Formula  Symmetry  System  Functional  Result  measured
body-centered cubic Tl  -  -  PBE+D3(BJ)  average volume per atom 29 Å3/atom  volume 29.25 Å³/atom (diffraction)
Mg4CuO5  I4/mmm  +2% biaxial strain in the (001) plane  DFT-PBEsol  strain component in the direction normal to (001) -1.448 %  -
RuCoNiSi6  P3m1  +3% biaxial strain in the (0001) plane, other dimensions held  DFT-PBEsol  electronic density of states near the Fermi level (within about 0.2 eV) 0.386 states/eV per atom; E_strained − E_unstrained 27.15 meV atom⁻¹; mean biaxial stress (tension positive) 9.983 GPa  -
ordered Cd0.25Zn0.75S  P3m1, trigonal  (0001)-plane biaxial strain: +3%  Stillinger-Weber (force field)  E_strained − E_unstrained 17.25 meV atom⁻¹; mean biaxial stress (tension positive) 4.395 GPa  -
willemite-II Si3N4  -  under 15 GPa pressure  SevenNet-0+D3(BJ) (machine-learned potential)  average volume per atom 9 Å3/atom  Si3N4 (P63/m) at ambient pressure: volume 10.39 Å³/atom (150 K, diffraction)
Al2CO  P-6m2, hexagonal  -  DFT-PBE  average volume per atom 11 Å3/atom  -
Sn2Zn3O5  Imm2, orthorhombic  -  AM05  formation enthalpy -1.3 eV per atom  -
ScNbO4  P-4m2  at 4 GPa  AM05  calculated direct band gap 2.141 eV  ScNbO4 (monoclinic wolframite-type, P2/c) at ambient pressure: band gap 4.8 eV (powder, UV-vis diffuse reflectance)
PbZnNCl  P3m1, trigonal  -  GW (G0W0@PBE)  calculated direct band gap 2.447 eV  -
RuNi3Ge2Si2  Pm, monoclinic  -  DFT-PBE  electronic density of states near the Fermi level (within about 0.2 eV) 0.253 states/eV per atom  -
In2Ga2N3As  P3m1, trigonal  under 4 GPa pressure  optB88-vdW  calculated energy gap 0.0 eV  -
MnB4  Immm, orthorhombic  collinear AFM, moments changing sign from one (110) plane to the next  DFT-PBEsol  net spin moment 0.0 μB/atom  -
ordered Zn0.75Hg0.25S  P3m1, trigonal  -  DFT-PBE  calculated direct band gap 0.908 eV  -
Na2Co4Zn2O7  P42nm, tetragonal  -  PBE+U  lattice parameter a 10.83 Å; lattice parameter c 3.302 Å  -
ScTaPd2Pb2  R3m, rhombohedral  -  BLYP  average volume per atom 23 Å3/atom  -
CuGaO2  P4mm, tetragonal  -  DFT-PBEsol  calculated energy gap 0.0 eV  CuGaO2 (delafossite): optical gap 3.6 eV (direct absorption edge)